First-principles data

At the MACE-MPA-0 (machine-learned potential) level, Ca2Mn2O5 (Pbam) (remark: not the ground state) shows a mean atomic volume of 12.2 Å^3/atom.

According to r2SCAN+rVV10, GaAlNP (#156) has a mean atomic volume of 15.4 Å^3/atom.

At the rev-vdW-DF2 level, Nb2Si3C4Ge (R3m) shows a mean atomic volume of 13.0 Å^3/atom.

At the DFT-PBEsol level, Ruddlesden-Popper La2CoO4 (#139) (ferromagnetic configuration) shows a mean atomic volume of 12.9 Å^3/atom. When La2CoO4 (Cmce) is measured, the volume is 13.50 Å³/atom (diffraction).

At the PET-OMat-S (machine-learned potential) level, ordered Sn0.25Si1.25Ge0.5C (#156) (-1.2% uniaxial strain parallel to [1-100]) shows a mean atomic volume of 14.5 Å^3/atom.

According to DFT-PBEsol, tetragonal BaO2 (#139) (biaxial ε∥ = -0.8%, (100) plane) has a mean atomic volume of 15.9 Å^3/atom. As measured, unstrained BaO2 (I4/mmm) has a volume of 16.33 Å³/atom (diffraction).

According to DFT-r2SCAN, ordered In0.5Al1.5O3 (#146) has a mean atomic volume of 9.4 Å^3/atom.

At the DFT-r2SCAN level, YInN2 (#123) shows a mean atomic volume of 13.8 Å^3/atom.

According to DFT-PBE, HfTaCN (R3m) has a mean atomic volume of 11.6 Å^3/atom.

At the DFT-PBEsol level, Ti5C2N3 (#166) (biaxial ε∥ = -1%, (0001) plane) shows a mean atomic volume of 9.4 Å^3/atom.

According to PBE+D3(BJ), wurtzite GaAs (P63mc) has a mean atomic volume of 23.2 Å^3/atom. When GaAs (F-43m) is measured, the volume is 22.59 Å³/atom (diffraction).

At the DFT-PBE level, HfCoSi (#216) (at 16 GPa) shows a mean atomic volume of 14.8 Å^3/atom.

At the DFT-PBE level, CsGaS2-mC16 (+0.5% uniaxial strain parallel to [010]) shows a mean atomic volume of 33.2 Å^3/atom. When unstrained CsGaS2 (C2/c) is measured, the volume is 30.83 Å³/atom (diffraction).

According to DFT-PBEsol, Ga6Sb5As (#156) has a mean atomic volume of 27.6 Å^3/atom.

According to DFT-r2SCAN, ScGaO3 (#194) has a mean atomic volume of 11.0 Å^3/atom.

At the optB88-vdW level, TaZn2 (#227) shows a mean atomic volume of 14.9 Å^3/atom.

At the DFT-PBE level, CrMnO3 (#148) shows a mean atomic volume of 9.9 Å^3/atom.

According to PBE+U, Eu2Rh3Sn5 (#36) has a mean atomic volume of 22.5 Å^3/atom.

According to DFT-PBEsol, TlInAs2 (#123) has a mean atomic volume of 24.2 Å^3/atom.

According to PET-MAD-S 1.6 (machine-learned potential), ordered LiTa0.5Nb0.5O3 (#148) (-3% uniaxial strain parallel to [11-20]) has a mean atomic volume of 10.4 Å^3/atom.

According to PET-OMat-S (machine-learned potential), Ti2V3Mo3 (#25) has a mean atomic volume of 15.1 Å^3/atom.

According to DFT-PBE, ordered In0.25Ga0.625Al0.125N (#156) has a mean atomic volume of 12.7 Å^3/atom.

At the PET-OMat-S (machine-learned potential) level, Cs2LiLuCl6 (Fm-3m) shows a mean atomic volume of 29.2 Å^3/atom.

According to PBE+D3(BJ), ordered Ga1.5Al0.5O3 (#8) has a mean atomic volume of 10.6 Å^3/atom.